Formula & Space group & experimental value & Theory & Stiffness matrix element C33 [GPa] & Stiffness matrix element C44 [GPa] & Stiffness matrix element C66 [GPa] \\
\hline
cubic scandium sesquioxide & - & - & r2SCAN+D4 & 291 & 93.9 & 93.9 \\
marcasite-type iron diselenide & - & - & HSE & 215 & 75.0 & 117 \\
ferroelectric LiNbO3 & R3c & C33 245 GPa (trigonal, single crystal, 298 K), C44 60 GPa (single crystal, constant field), C66 71.67 GPa (single crystal, constant electric field, Brillouin scattering) & DFT-LDA & 255 & 73.0 & 75.5 \\
C-type yttrium sesquioxide & - & C44 74.6 GPa (cubic) & B3LYP & 219 & 75.0 & 75.0 \\
beta-silver monoiodide & - & C33 35.4 GPa (wurtzite, 298 K), C44 3.73 GPa (295 K), C66 3.99 GPa (wurtzite, 298 K) & vdW-DF2 & 32.5 & 3.2 & 3.6 \\
Bi12GeO20 & I23 & C44 25.52 GPa & revTPSS & 124 & 26.5 & 26.5 \\
diopside (calcium magnesium disilicate) & C2/c & - & r2SCAN+D4 & 285 & 84.4 & 80.0 \\
CoF2 & P42/mnm & - & r²SCAN & 216 & 37.3 & 92.8 \\
wurtzite cadmium monosulfide & P63mc & C33 93.6 GPa, C44 14.9 GPa (hexagonal, single crystal, constant electric field), C66 16.05 GPa (hexagonal, single crystal) & HSE & 92.9 & 16.2 & 17.9 \\
thenardite-type cadmium orthosilicate & - & - & PBE+D3 & 263 & 21.7 & 38.6 \\
lithium metagallate (LiGaO2) & Pna21 & - & BEEF-vdW & 160 & 50.1 & 52.4 \\
C15 V2Hf & - & C44 17 GPa (200 K, sound velocity) & optB88-vdW & 156 & 2.2 & 2.2 \\